| crystal | symmetry | functional | formation enthalpy [eV/atom] | lab value |
|---|---|---|---|---|
| D023 Al3Zr | I4/mmm, tetragonal | r²SCAN | -0.53 | formation enthalpy -206.4 kJ/mol (D023 tetragonal (tI16), 298 K, solution calorimetry in liquid Al) |